Compound & Space group & Theory & Result & observed \\
\hline
Mg32S6Se25Te & R3m & HSE06 & calculated least direct gap 2.58 eV & - \\
Al2CdP4Si & Pmn2_1 & HSE06 & calculated least direct gap 2.63 eV; calculated band gap with spin-orbit coupling 2.40 eV & - \\
K2(HCO3)F·H2O & P2_1/m & HSE06 & calculated least direct gap 6.95 eV & - \\
AuLa2Rb3S4 & P2/m & HSE06 & calculated least direct gap 1.30 eV; calculated band gap with spin-orbit coupling 1.28 eV & - \\
AsBa3CdKS3 & R3m & r²SCAN & calculated least direct gap 0.96 eV & - \\
As3Br2ClZn6 & I2_12_12_1 & HSE06 & calculated least direct gap 2.33 eV; calculated band gap with spin-orbit coupling 2.19 eV & - \\
AgInS4Se2Sn2 & I4_1/amd & r²SCAN & calculated least direct gap 0.87 eV & - \\
I5Pb2Rb & I4/mcm & HSE06 & calculated least direct gap 2.71 eV; calculated band gap with spin-orbit coupling 2.14 eV & - \\
Ag2Se4W & I-42m & r2SCANh & calculated least direct gap 2.03 eV; calculated band gap with spin-orbit coupling 1.64 eV; density 5.99 g/cm³; energy above competing phases 47 meV/atom & - \\
CaCs4Na3SbTe3 & P2_1/m & HSE06 & calculated least direct gap 2.41 eV; calculated band gap with spin-orbit coupling 2.27 eV & - \\
CuHf2O18V6 & P-1 & HSE06 & calculated least direct gap 2.72 eV; density 4.88 g/cm³; energy above competing phases 37 meV/atom & - \\
AgIn3Li2Mg2S8 & P-4 & HSE06 & calculated least direct gap 2.76 eV; calculated band gap with spin-orbit coupling 2.76 eV & - \\
BiSbTe3 & P2/m & HSE06 & calculated least direct gap 0.63 eV & - \\
As2HfK2O8 & P-3 & r²SCAN & calculated least direct gap 5.05 eV & - \\
RbCdAs & P4/nmm & HSE06 & calculated least direct gap 0.90 eV & - \\
ClGaS3Sn & R-3 & HSE06 & calculated least direct gap 2.77 eV & - \\
GeO3Tl2 & P6_3/m & HSE06 & calculated least direct gap 3.40 eV & - \\
B3AsO6 & Cc & HSE06 & calculated least direct gap 6.73 eV & - \\
GeHgNa2S4 & I-4 & HSE06 & calculated least direct gap 2.94 eV; calculated band gap with spin-orbit coupling 2.94 eV & - \\
CrSbSe3 & Pnma & HSE06 & calculated least direct gap 1.52 eV; calculated band gap with spin-orbit coupling 1.19 eV & band gap = 0.7 eV (polycrystal, resistivity against temperature) \\
O6TeZn3 & R-3 & HSE06 & calculated least direct gap 3.50 eV; calculated band gap with spin-orbit coupling 3.34 eV & - \\
Bi4CGe5O18 & Pm & r2SCANh & calculated least direct gap 4.42 eV; density 6.25 g/cm³; energy above competing phases 80 meV/atom & - \\
AlMn2O8Sc3 & P4_332 & r2SCAN+U & calculated least direct gap 3.68 eV & - \\
AgO6SbTe & P312 & HSE06 & calculated least direct gap 2.50 eV & - \\